[r2SCAN] RbMg4P2As (P4/mmm, #123): unit-cell parameter a = 4.386 Å, unit cell dimension c = 10.40 Å, crystal density = 2.652 g/cm³, mean nearest-neighbour (NN) spacing = 2.717 Å
[r2SCAN] Sc3InYN5 (Imm2, #44): hole effective mass (harmonic mean over directions) = 0.463 m_0
[r2SCAN] TeSe3O (P1, #1), (010) in-plane biaxial strain of -1%: lowest Γ-point phonon frequency excluding acoustic modes (imaginary reported as negative) = 35.83 cm⁻¹
[Stillinger-Weber (force field)] HgZn3S4 (Cm): atomic volume = 21.2 Å³ per atom
[PET-OMAD-S (machine-learned potential)] Mg2HgZn2Te5 (R3m, #160), [0001], [11-20] shear strain component = +6.75% (remark: without LO-TO splitting): ω_max(Γ) = 275 cm⁻¹
[MACE-MPA-0 (machine-learned potential)] La2H2Te2SeS (Pm, #6): bulk elastic modulus = 23 GPa
[r2SCAN] Sr2CaI6 (P-62m): formation enthalpy = -2.00 eV/atom
[PBEsol] HfTe4 (P4/mcc): density of states within about 0.2 eV of the Fermi energy = 0.276 states/eV per atom, Hill shear modulus = 24.42 GPa, Young's modulus E in the Hill approximation = 57.53 GPa, elastic stiffness c11 = 79.53 GPa, elastic stiffness c12 = 16.14 GPa, elastic stiffness c13 = 6.77 GPa
[PET-OMat-S+D3(BJ) (machine-learned potential)] CrSiTe3 (R-3), +2.4% uniaxial strain along [1-100], other dimensions held: strain energy = 4.315 meV atom⁻¹, uniaxial stress (tension positive) = 2.236 GPa
[LDA] HgPbS2 (P-4m2): formation enthalpy = -0.25 eV/atom
[r2SCANh] MgSbO2F (P21/m, #11), uniaxial strain ε = -2% along [001]: calculated bandgap = 4.38 eV
[r2SCAN] Cs6Te2SeS (P3) (remark: doubtful): m_e* = 0.61 m_0
[HSEsol] BaSnTe2 (R-3m, #166): atomic volume = 36.7 Å³ per atom
[rev-vdW-DF2] delafossite LaCuO2 (R-3m), -1.2% biaxial strain in the (0001) plane: strain energy = 3.006 meV atom⁻¹, avg. in-plane stress (+ = tension) = -2.086 GPa
[r2SCAN] scheelite CaWO4, uniaxial strain ε = +1.5% along [001]: atomic volume = 13.1 Å³ per atom [expt.: unstrained CaWO4 (I41/a): volume 13.04 Å³/atom (298 K, diffraction)]
[r2SCAN] Ba3HfZrTiO9 (P3m1, #156), (0001) in-plane biaxial strain of +2%: calculated bandgap = 2.83 eV
[r2SCAN] Ag4Ge2Te5S (Cm): crystal density = 5.820 g/cm³, mean nearest-neighbour (NN) spacing = 2.554 Å, unit-cell parameter a = 7.565 Å, lattice parameter b = 13.27 Å, unit cell dimension c = 7.091 Å, lattice angle β of the conventional cell = 91.77 degrees
[r2SCAN] Ti3Sn (Pm-3m): atomic volume = 17.9 Å³ per atom
[HSE06+BSE] SrGeNb2O8 (C2/m, #12), (001) in-plane biaxial strain of -1%: exciton binding energy (lowest direct state) = 1.191 eV, lowest dipole-allowed exciton energy = 4.733 eV, index of refraction n at a wavelength of 589 nm accounting for electron-hole attraction = 1.923
[PBEsol] Lu2BiPO6 (R3m, #160): total (electronic + ionic) dielectric constant = 9.9
[r2SCAN] Be4Si3CN8 (C2, #5), uniaxial strain ε = -1.2% along [001]: lowest Γ-point phonon frequency excluding acoustic modes (imaginary reported as negative) = 201.7 cm⁻¹, average high-frequency dielectric constant = 4.293, directionally averaged long-wavelength refractive index = 2.072
[HISS] Cu3BiSe4 (C2/m): density of states within about 0.2 eV of the Fermi energy = 0.296 states/eV per atom
[rMS-RPBEl] zincblende InP: atomic volume = 26.3 Å³ per atom [expt.: volume 25.27 Å³/atom (diffraction)]
[PBEsol] Hf2ZrTi3N6 (C2/m), +1.6% uniaxial strain along [100]: density of states within about 0.4 eV of the Fermi energy = 0.384 states/eV per atom, strain energy = 3.166 meV atom⁻¹, uniaxial stress (tension positive) = 6.091 GPa
[PET-OMat-S (machine-learned potential)] BaMgSe2 (Cmcm, #63): atomic volume = 30.4 Å³ per atom
[PBEsol] NbZn2 (P6/mmm): direction-averaged ρλ = 20.39 10⁻¹⁶ Ω m², basal-plane ρλ = 47.87 10⁻¹⁶ Ω m², product of resistivity and electron mean free path along the c direction = 9.495 10⁻¹⁶ Ω m², Hill-averaged Poisson ratio = 0.231, v_L (polycrystal) = 5.843 km/s, shear sound speed (polycrystalline) = 3.455 km/s
[WC] BaMgCu2 (R3m, #160): formation enthalpy = 0.00 eV/atom
[r2SCAN] Ga4AlN4As (Imm2, #44): formation enthalpy = -0.58 eV/atom
[PBEsol] EuCu2Sn2 (C2/m, #12), lattice parameters set to CaCu2Sn2 values: lowest Γ-point phonon frequency excluding acoustic modes (imaginary reported as negative) = 82.20 cm⁻¹
[OFR2] Ru2NiAl3 (P4/mmm): atomic volume = 12.7 Å³ per atom
[r2SCAN+D3(BJ)] LiHgBr3 (C2/m, #12), (001) in-plane biaxial strain of -1%: unit-cell parameter a = 13.27 Å, lattice parameter b = 3.926 Å, unit cell dimension c = 10.96 Å, crystal density = 5.205 g/cm³, mean nearest-neighbour (NN) spacing = 2.597 Å, shortest center-to-vertex distance in the Li coordination polyhedron = 2.594 Å
[r2SCAN] InGa3N4 (R3m, #160), [1-100], [11-20] shear strain component = +2.25%: lowest Γ-point phonon frequency excluding acoustic modes (imaginary reported as negative) = 75.84 cm⁻¹